First-principles data

SnGe (P6$_3$/mmc) was studied in revPBE, where its DOS within ~0.2 eV of E$_F$ equals 0.497 states/eV per atom.
VNiSi (F-43m) was studied in PBEsol, where its unit-cell parameter a equals 5.420 Å, its density equals 5.745 g/cc and its average nearest-neighbor distance ⟨d$_{NN}$⟩ equals 2.347 Å.
Within PET-OMAD-S (machine-learned potential), YIn3Al2N6 (Cm) is found to have a modulus of rigidity (Hill average) of 55.53 GPa and a Hill-averaged Young's modulus of 147.9 GPa.
Ti2CS2 (I4/mmm) was studied in LDA (remark: doubtful), where its DOS within ~0.2 eV of E$_F$ equals 0.282 states/eV per atom.
ZnAl2O4 spinel (Fd-3m) (-1.2% biaxial strain in the (001) plane) was studied in PBEsol, where its mean atomic volume equals 9.4 Å3/atom. When unstrained ZnAl2O4 (Fd-3m) is measured, the volume is 9.44 Å³/atom (diffraction).
η-Hf$_3$N$_2$ (+2% (0001) biaxial strain) was studied in PBEsol, where its mean atomic volume equals 14.0 Å3/atom.
Within PBE, hafnium zirconate (HfZrO$_4$) (I4$_1$/a) (uniaxial [001] strain of +1%, laterally clamped) is found to have a computed band gap of 4.31 eV.
silver(I) sulfide (Ag$_2$S) (P2$_1$/m) was studied in PW91 (remark: doubtful: it includes the strain energy of another functional's geometry), where its ΔE relative to Cmcm equals 0.11 meV per atom.
Within PBEsol, SnZr$_3$O$_8$ (Amm2) (keeping the CeZr$_3$O$_8$ lattice) is found to have an average nearest-neighbor distance ⟨d$_{NN}$⟩ of 2.067 Å and a mean Sn-site bond distance (CN = 8) of 2.261 Å.
Within PBEsol, VFeC (P3m1) (under 4 GPa) is found to have a net spin moment of 0.25 μB per atom.
Within PBEsol+D3(BJ), defect chalcopyrite CdAl$_2$Te$_4$ (I$\bar{4}$) is found to have a computed smallest valence-to-conduction band gap at the same k-point of 1.793 eV.
Within LDA, SiGe (Pmm2) (-1.5% (001) biaxial strain) is found to have a mean atomic volume of 20.6 Å3/atom.
Within LDA, GeAs$_2$S$_2$Te$_2$ (Imm2) (remark: doubtful: it includes the strain energy of another functional's geometry) is found to have an E$_f$ of -0.01 eV atom⁻¹.
Within PBEsol, MgZn$_3$Se$_4$ (Cm) is found to have an E$_f$ of -0.79 eV atom⁻¹.
Within rigid-ion Morse (force field), Ge$_3$SiO$_8$ (Immm) (uniaxially strained by -3.6% along [100]) is found to have a strain energy of 19.02 meV per atom and a stress along the uniaxial loading direction (positive for tension) of -19.11 GPa.
ZrSn4S10 (P-3m1) (+0.8% biaxial strain in the (0001) plane) was studied in vdW-DF, where its computed smallest valence-to-conduction band gap at the same k-point equals 1.251 eV.
Within PBE+D3, InAlAsBi (P3m1) is found to have an E$_f$ of -0.05 eV atom⁻¹.
Within BLYP+D3(BJ), Na$_4$H$_3$F (P4/mmm) is found to have a lowest ω$_{opt}$(Γ) (< 0 if imaginary) of 114.4 cm⁻¹.
cubic strontium titanium oxide (Pm$\bar{3}$m) (uniaxial [111] strain of +2.4%, laterally clamped) was studied in PBEsol, where its computed smallest valence-to-conduction band gap at the same k-point equals 2.064 eV. Measurements on unstrained SrTiO3 (cubic perovskite, Pm-3m) find a smallest direct gap of 3.75 eV.
Within LDA, AuVC2O6 (R-3) is found to have a DOS within ~0.2 eV of E$_F$ of 0.520 states/eV per atom, a spin polarization P close to the Fermi level of 100 % and a largest atomic spin magnetic moment of 1.802 Bohr magnetons.
Within r2SCAN, HfTiMo$_2$C$_4$ (C2/m) (uniaxial [010] strain of -3%, laterally clamped) is found to have a computed band gap of 0.00 eV.
cubic BZO (Amm2 symmetry before relaxation) was studied in HSE06@PBE, where its computed smallest valence-to-conduction band gap at the same k-point equals 5.295 eV. Experimentally, it has a smallest direct gap of 5.3 eV (cubic perovskite, Gamma-Gamma).
1T-titanium(IV) selenide (-3.6% (0001) biaxial strain) was studied in LDA (remark: without LO-TO splitting), where its highest optical phonon frequency at Γ equals 333 cm⁻¹.
Ag2CaO2 (C2/c) was studied in HSE06@PBE, where its computed smallest valence-to-conduction band gap at the same k-point equals 2.442 eV.
Within AM05, Zn$_2$HfSnO$_6$ (R3) (+3% shear, axes [0001] and [11$\bar{2}$0]) is found to have an electron band mass of 0.28 m₀.
Al$_3$B$_5$N$_8$ (P3m1) was studied in r2SCAN+D3(BJ)-ATM, where its computed band gap equals 0.00 eV.
Within PBE, Pt$_2$In$_3$Ga (P$\bar{4}$m2) (uniaxially strained by +1% along [100]) is found to have a DOS within ~0.2 eV of E$_F$ of 0.412 states/eV per atom, a strain energy of 0.420 meV per atom and a stress along the uniaxial loading direction (positive for tension) of 0.572 GPa.
Within PBE+D3(BJ), HfSnS$_2$Se$_2$ (P3m1) (under 1 GPa) is found to have a lowest ω$_{opt}$(Γ) (< 0 if imaginary) of 25.13 cm⁻¹.
KNaZn$_2$F$_6$ (Fm$\bar{3}$m) (uniaxially strained by +1.5% along [001]) was studied in PW91 (remark: doubtful), where its directionally averaged hole effective mass (harmonic mean) equals 1.134 m₀.
silver chromium dioxide (AgCrO$_2$) (R$\bar{3}$m) (keeping the NaCrO$_2$ lattice) was studied in PBEsol, where its net spin moment equals 0.75 μB per atom.
Within PBE, Fe$_3$Co$_2$Ni (Cmmm) (-2% (001) biaxial strain) is found to have a computed band gap of 0.00 eV.
Within PBE, Y$_3$Sc$_4$N$_7$ (C2/m) (-1.2% (001) biaxial strain) is found to have a mean atomic volume of 12.7 Å3/atom.